DFT results

Ge₂Se₅Sn₄Te in P3m1, -1.5% biaxial strain parallel to (112̄0)
functional: DFT (r2SCAN)
mean atomic volume: 27 Å3/atom

L11 CuPt
functional: optB88-vdW
electronic density of states near the Fermi level (within about 0.2 eV): 0.430 states/eV per atom
⟨vF⟩: 7.382 10⁵ m/s
ħω_p (directional average): 6.841 eV
intraband plasma energy for polarisation parallel to the basal plane: 7.643 eV
free-carrier plasma energy in the c direction: 4.856 eV
⟨ρλ⟩ (orientational average): 8.466 10⁻¹⁶ Ω m²

GaI₄Na₃ in I4/mmm
functional: DFT-PBEsol
mean electronic dielectric constant ε∞: 4.841
directionally averaged long-wavelength refractive index: 2.200
ne − no: -0.173

Pd₃Pt in I4/mmm, keeping the Rh₃Pt lattice
functional: DFT-PBEsol
intrinsic resistivity at 300 K: 9 μΩ·cm

NbTe₄W in P2/m
functional: hybrid DFT (HSE06)
electronic density of states near the Fermi level (within about 0.2 eV): 0.391 states/eV per atom

WAlO4 in Cmmm
functional: MACE-MPA-0 (machine-learned potential)
remark: doubtful: it relaxed to a cell whose proportions differ from the given one's by over 8%; without LO-TO splitting
ω_max(Γ): 757 1/cm

C₂Zr₃ in C2/m
functional: DFT (r2SCAN)
average distance from the Zr site to its 4 nearest neighbors: 2.324 Å

AuCuZr in P6̄m2
functional: MS-PBEl
mean atomic volume: 17 Å3/atom

SiTa in Cmcm
functional: HISS
frequency of the lowest Γ-point optical mode (negative values denote imaginary frequencies): 153.8 1/cm

Al₂GaInN₃Sb in Pm
functional: DFT (r2SCAN)
formation energy: -0.5 eV per atom

Ba2Cu2Cd2S5 in C2/m, +2% uniaxial strain along [001]
functional: hybrid DFT (HSE06)
calculated bandgap energy: 2.2 eV
experimental value: unstrained Ba2Cu2Cd2S5 (C2/m): band gap = 2.21 eV (UV-vis diffuse reflectance)

Ta₃VW₄ in Cmmm
functional: PET-MAD-S 1.6 (machine-learned potential)
formation energy: -0.1 eV per atom